Simulation summary

beta-tin nitride(0001), thickness t = 6.9 Å by GGA-PBEsol → E_surf 1.38 J/m2
SnBiSbSe4 (R3m) by MACE-MPA-0 (machine-learned potential) (remark: doubtful: it includes the strain energy of another functional's geometry) → formation energy per atom -0.36 eV atom⁻¹
Ga4Lu3InO12 (R3) by SevenNet-l3i5 (machine-learned potential) (remark: doubtful: the cell and its end members may not have kept one structure) → enthalpy of mixing ΔH_mix from the R3 end members GaLuO3 and GaInO3 2.508 meV atom⁻¹
antimony trisulfide (R-3m), two-dimensional (2D) nanosheet, 3-layer slab by PBE+D3(BJ) → CBM effective mass 0.15 mₑ
TlGaSSe, neutral S-on-Se antisite in a sheet, 36-atom cell by HSE06@PBE → computed largest energy gap near the Fermi level 1.254 eV, computed E_LUMO − E_HOMO 1.254 eV
2H-molybdenum diselenide, neutral lithium interstitial (Li_i), Mo-rich case, periodic cell with 24 atoms by optB88-vdW (remark: doubtful: it includes the strain energy of another functional's geometry) → E_form -0.03 eV
Mo3SeS5 (Cm) by vdW-DF-cx (remark: doubtful: it includes the strain energy of another functional's geometry) → formation energy per atom -0.99 eV atom⁻¹
HfOs (Pm-3m) by r²SCAN → computed band-gap energy 0.00 eV
scheelite-type yttrium orthovanadate by GGA-PBEsol → volume 11.6 A^3/atom [experiment: YVO4 (I41/amd): volume 13.28 Å³/atom (diffraction)]
Co2ZrSi2 (I4/mmm), (100) surface, 7.4 Å film by PET-OMat-S (machine-learned potential) → E_surf 2.42 J/m2
half-Heusler hafnium nickel tin (F-43m), indium-on-tin substitution (In_Sn), 1 of 8 replaced by GGA-PBE → computed largest energy gap near the Fermi level 0.346 eV, computed E_LUMO − E_HOMO 0.000 eV [experiment: HfNiSn (half-Heusler, F-43m): band gap 0.22 eV (approximate, undoped)]
hexagonal Mn3Ga (P63/mmc), (0001) surface, 6.3 Å film by GGA-PBE (remark: not the ground state; doubtful: the cells may be in different spin or electronic states, so their differences needn't come from the stated change) → E_surf 1.61 J/m2
silicon diphosphide (Pbam), two-dimensional (2D) nanosheet, 2-layer slab by r²SCAN+D3(BJ) → computed band-gap energy 1.24 eV [experiment: bulk SiP2 (Pbam): optical gap 1.89 eV (300 K, optical absorption)]
WSSe (P3m1), phosphorus-on-selenium substitution (P_Se) (site 2 of 4), 1 of 12 replaced by PBE+D3(BJ) (remark: doubtful) → total spin magnetic moment of the cell 0.140 Bohr magnetons, largest local spin magnetic moment μ_spin 0.023 Bohr magnetons
SiGe (C2/c), neutral germanium vacancy (V_Ge), 32-atom host supercell by AM05 → D(E) averaged from about 0.4 eV below to about 0.4 eV above E_F 0.208 states/eV per atom
In4AlSb5 (Imm2) by GGA-PBEsol → a 4.572 Å, b lattice parameter 22.80 Å, cell length c 6.431 Å, ρ_calc 5.426 g/cm3, mean distance to the closest neighbouring atom 2.761 Å, minimum nearest-neighbour distance 2.673 Å